ordered InSb0.5As0.5 (space group P-4m2, tetragonal); MACE-MPA-0 (machine-learned potential); volume per atom: 32.9 A^3/atom
ZrSnS4 (space group P2/m); PET-OMat-S+D3(BJ) (machine-learned potential); volume per atom: 22.3 A^3/atom
SnCd2O4 (space group Pbam, orthorhombic); PBEsol; volume per atom: 12.6 A^3/atom [expt.: volume 12.51 Å³/atom (diffraction)]
Au2O3 (space group Fdd2, orthorhombic); MACE-MPA-0 (machine-learned potential); volume per atom: 14.1 A^3/atom [expt.: volume 12.95 Å³/atom (diffraction)]
4H-ZnS; PBE; volume per atom: 20.2 A^3/atom [expt.: volume 19.81 Å³/atom (4-layer polytype, diffraction)]
Al2Ga3As4P (space group Cm, monoclinic); PET-OMAD-S (machine-learned potential); volume per atom: 22.3 A^3/atom
FeCu (space group P4/mmm); EAM (force field); volume per atom: 12.0 A^3/atom
SnGeCSi5 (space group Cm); r²SCAN; volume per atom: 19.1 A^3/atom
In3ScO6 (space group R3, rhombohedral); PBEsol; volume per atom: 12.5 A^3/atom
CdMgZn2O4 (space group Amm2); LDA; volume per atom: 13.0 A^3/atom
Sn6Mn6Mg (space group P6/mmm, hexagonal); PET-OMat-S (machine-learned potential); volume per atom: 17.7 A^3/atom
β-InSe (space group P63/mmc); LDA; volume per atom: 28.4 A^3/atom
In2Ga3AlAs6 (space group Cm); PBE+D3(BJ); volume per atom: 24.8 A^3/atom
VTa2C3 (space group Immm, orthorhombic); PBEsol; volume per atom: 10.3 A^3/atom
orthorhombic OsB2 (space group Pmmn, orthorhombic); PBEsol; volume per atom: 9.1 A^3/atom [expt.: volume 9.14 Å³/atom (diffraction)]
beta-Li2SO4; MACE-MPA-0 (machine-learned potential); volume per atom: 12.4 A^3/atom [expt.: volume 11.70 Å³/atom (diffraction)]
ordered ZnSe0.25S0.75 (space group P-43m, cubic); revPBE; volume per atom: 21.5 A^3/atom
TaYBr3Cl5 (space group P1, triclinic); PBE+D3(BJ); volume per atom: 30.0 A^3/atom
TiHgN2 (space group P3m1, trigonal); AM05; volume per atom: 14.1 A^3/atom
Ga6AlScO12 (space group P1, triclinic); r²SCAN; volume per atom: 10.7 A^3/atom
ordered In0.5Ga0.5N (space group C2/m, monoclinic); PET-OMat-S (machine-learned potential); volume per atom: 11.4 A^3/atom
MoGeSi (space group I4mm, tetragonal); PBE; volume per atom: 14.5 A^3/atom
AlYO3 (space group R-3c, rhombohedral); PET-OMat-S (machine-learned potential); volume per atom: 10.4 A^3/atom [expt.: AlYO3 (P63/mmc): volume 12.34 Å³/atom (diffraction)]
TiHfZr2Ba4O12 (space group I4mm, tetragonal); PBEsol; volume per atom: 14.0 A^3/atom